PdNi$_{2}$Sn intermetallic (P4/mmm) by SCAN+rVV10 → average volume per atom 13.5 A^3/atom
BaSe$_{2}$S (P-42$_{1}$m) by mBEEF → average volume per atom 29.5 A^3/atom
zinc-blende CdSe (F-43m), +1.2% biaxial strain in the (110) plane by SCAN+rVV10 → average volume per atom 28.7 A^3/atom [expt.: unstrained CdSe (P63mc): volume 28.05 Å³/atom (diffraction)]
nine-layer rhombohedral barium ruthenium trioxide by HSE06 hybrid DFT → average volume per atom 13.5 A^3/atom [expt.: volume 13.78 Å³/atom (diffraction)]
yttrium nickel antimonide (YNiSb) (F-43m) by r2SCAN+rVV10 → average volume per atom 20.9 A^3/atom [expt.: volume 20.96 Å³/atom (diffraction)]
strontium aluminum oxide (Sr$_{3}$AlO) (Pm-3m) by vdW-DF3-opt2 → average volume per atom 27.0 A^3/atom
Nb$_{3}$Au intermetallic (Pm-3n), +1.5% (111) biaxial strain by OFR2 → average volume per atom 17.6 A^3/atom [expt.: unstrained Nb3Au (Pm-3n): volume 17.66 Å³/atom (diffraction)]
MgI2 (R-3m) by PBEsol+D3(BJ) → average volume per atom 31.4 A^3/atom [expt.: MgI2 (P-3m1): volume 34.18 Å³/atom (150 K, diffraction)]
Li$_{2}$HgSnTeSe$_{3}$ (Cm) by DFT (PBEsol) → average volume per atom 27.0 A^3/atom
ordered NaBeAs$_{0.25}$P$_{0.75}$ (I4mm), under 9 GPa pressure by r2SCAN+D4 → average volume per atom 14.1 A^3/atom
sodium lithium tantalum oxide (NaLi$_{2}$Ta$_{3}$O$_{6}$) (Cm) by DFT (PBEsol) → average volume per atom 10.1 A^3/atom
LaLu$_{2}$In$_{3}$ intermetallic (P4/mmm) by HSE06 hybrid DFT → average volume per atom 27.0 A^3/atom
Sc$_{2}$Zr$_{2}$FeRuCo$_{2}$ (I4mm) by r2SCAN meta-GGA → average volume per atom 15.8 A^3/atom
HfTiBS (P6$_{3}$mc) by MACE-MPA-0 (machine-learned potential) → average volume per atom 14.6 A^3/atom
delafossite PdCoO$_{2}$ (R-3m) by SG4 → average volume per atom 10.1 A^3/atom
ordered Ta$_{3}$Te$_{1.5}$S$_{0.5}$ (Amm2), -1% axial strain in the [010] direction by r2SCAN+D3(BJ) → average volume per atom 21.3 A^3/atom
Rb$_{2}$TaSI$_{5}$ (I4mm) by DFT (PBEsol) → average volume per atom 38.3 A^3/atom
nickel gallium oxide (NiGaO$_{3}$) (P6$_{3}$/mmc), +0.5% (11-20) biaxial strain by r2SCAN meta-GGA → average volume per atom 9.9 A^3/atom
MnCoPtNi intermetallic (Pmmm) by r2SCAN meta-GGA → average volume per atom 12.9 A^3/atom
Ba$_{2}$N$_{2}$F (C2/c) by vdW-DF3-opt2 → average volume per atom 19.7 A^3/atom
AgSbSe$_{3}$ (Cmcm) by DFT (PBEsol) → average volume per atom 23.8 A^3/atom
LuScZnIn intermetallic (I4/mmm), +3% (110) biaxial strain by HSE06 hybrid DFT → average volume per atom 22.4 A^3/atom
AgAl$_{5}$ intermetallic (C2/m) by MACE-MPA-0 (machine-learned potential) → average volume per atom 16.7 A^3/atom
YScO3 (Imma), at 10 GPa by vdW-DF3-opt1 → average volume per atom 11.7 A^3/atom
strontium aluminum fluoride (SrAlF$_{6}$) (Fm-3m) by r2SCAN meta-GGA → average volume per atom 18.6 A^3/atom
Pd2HfGe2 (I4/mmm) by PET-OMat-S (machine-learned potential) → average volume per atom 17.0 A^3/atom
In$_{2}$CCl$_{2}$ (P-3m1) by DFT-LDA → average volume per atom 18.5 A^3/atom
Ba$_{2}$MgS$_{2}$Cl$_{2}$ (I4/mmm) by HSE06 hybrid DFT → average volume per atom 27.8 A^3/atom
strontium zirconium oxide (Sr$_{6}$ZrO$_{8}$) (Fm-3m) by r2SCAN meta-GGA → average volume per atom 17.4 A^3/atom
SrSi2-type barium silicide by vdW-DF3-opt2 → average volume per atom 25.3 A^3/atom [expt.: BaSi2 (P-3m1): volume 25.20 Å³/atom (diffraction)]
CsCdCuSe2 (Cmme) by PET-OMat-S (machine-learned potential) → average volume per atom 31.3 A^3/atom
ordered Hf$_{0.75}$Zr$_{0.25}$C (P4/mmm) by MS1 → average volume per atom 12.5 A^3/atom